Formula & Space group & System & observed & Method & Remark & Result \\
\hline
BaAgPS4 & I-4 & - & - & BLYP & - & hole eff. mass (directional harmonic avg.) 2.207 m_e \\
YGe2 & Cmcm & - & - & GGA-PBEsol & - & N(E) within ~0.2 eV of E$_F$ 0.417 states/eV per atom \\
InB$_3$N$_3$Sb & Cm & - & - & HSE12s & doubtful: it relaxed to a cell whose proportions differ from the given one's by over 8% & average volume per atom 18.5 Å3/atom \\
MgTe & F-43m & - & - & MS-B86bl & doubtful: it includes the strain energy of another functional's geometry & relative energy vs. the P$\bar{3}$m1 polymorph -60.83 meV per atom \\
Mg$_2$As$_2$O$_7$ & P$\bar{1}$ & - & - & rSCAN & - & calculated band gap E$_g$ 4.00 eV \\
Mn3MoO6 & R-3 & - & - & GW (G0W0 from r²SCAN) & - & calculated band gap E$_g$ 0.64 eV \\
FeSc$_4$ & I4/m & - & - & PET-OMat-S (machine-learned potential) & - & average volume per atom 21.0 Å3/atom \\
Ga$_2$ZnSe$_4$ & Fd$\bar{3}$m & - & - & TASK & - & hole eff. mass (directional harmonic avg.) 0.574 m_e \\
Sn$_3$SSe$_5$ & Cm & cell parameters taken from Pt$_3$SSe$_5$ & unstrained Sn3SSe5 (alloy, P-3m1): optical gap 1.41 eV (300 K, piezoreflectance) & r²SCAN+rVV10 & - & calculated band gap E$_g$ 0.00 eV \\
Cr2S3Se & P3m1 & +1% biaxial strain in the (0001) plane, other dimensions held & - & rev-vdW-DF2 & - & E(ε) − E(0) 2.379 meV per atom; direction-averaged in-plane stress σ$_{ip}$ (positive for tension) 2.387 GPa \\
Ge$_3$Bi$_6$SbAs$_2$ & C2/m & - & - & r²SCAN & - & average volume per atom 27.4 Å3/atom \\
BiSr$_2$CsO$_5$ & Immm & - & - & GGA-PBEsol & - & CBM effective mass 0.53 m_e \\
Ga$_3$ZnTi$_2$ & Cmmm & uniaxially strained by -1.5% along [100], zero transverse strain & - & HSE & - & N(E) within ~0.2 eV of E$_F$ 0.305 states/eV per atom \\
ordered Hf$_{0.2}$Zr$_{0.4}$Ti$_{0.4}$O$_2$ & R3m & pressurized to 10 GPa & - & SevenNet-0 (machine-learned potential) & - & average volume per atom 10.1 Å3/atom \\
Nb15Mn & Cmmm & - & - & MACE-MPA-0 (machine-learned potential) & - & average volume per atom 17.8 Å3/atom \\
Be$_2$ZnS$_2$Se & C222 & - & - & GGA-PBEsol & - & Debye temperature from elastic constants 489.2 K \\
Zr$_2$CN & C2/m & - & - & DFT-LDA & doubtful: it includes the strain energy of another functional's geometry & enthalpy of formation -1.73 eV atom⁻¹ \\
Na$_2$H$_4$ScO$_4$Cl & P4/nmm & - & - & DD-r²SCANH & - & calculated band gap E$_g$ 8.53 eV \\
Zn$_2$SiO$_4$-II & - & under uniaxial strain of -3% in the [001] direction & unstrained Zn2SiO4 (R-3): volume 12.52 Å³/atom (diffraction) & GGA-PBEsol & - & average volume per atom 11.3 Å3/atom \\
C$_4$H$_5$N$_3$O$_2$ & P1 & under uniaxial strain of +1% in the [010] direction & - & r²SCAN+D3(BJ) & - & hole eff. mass (directional harmonic avg.) 1.671 m_e; E(ε) − E(0) 0.090 meV per atom; axial stress under uniaxial loading (tensile positive) 0.358 GPa \\
MoTiSr$_2$O$_6$ & Fm$\bar{3}$m & - & - & GGA-PBEsol & - & enthalpy of formation -2.88 eV atom⁻¹ \\
Xe & P6$_3$/mmc & pressurized to 6 GPa & Xe (P63/mmc): a = 4.34 Å (film, 26 K); Xe (solid, Fm-3m) at ambient pressure: density 3.77 g/cm³ (solidified gas) & HSE06+D3 & - & a-axis lattice constant 3.823 Å; length of lattice vector c 6.245 Å; density 5.518 g/cc; mean nearest-neighbour distance 3.823 Å; minimum first-shell distance around Xe 3.823 Å; first-shell Xe bond distance (max.) 3.824 Å \\
Mg2CoAl & P63/mmc & - & - & PET-OMat-S (machine-learned potential) & without LO-TO splitting & ω$_{max}$(Γ) 343 1/cm \\
Re3Fe2Ni2 & Imm2 & at 15 GPa & - & PBEsol+DMFT & - & maximum dynamically screened moment of a d shell in the paramagnetic state 1.225 μ_B; instantaneous d-shell moment (maximum over sites) 2.103 μ_B; ratio of the quasiparticle effective mass to the band mass 1.927 \\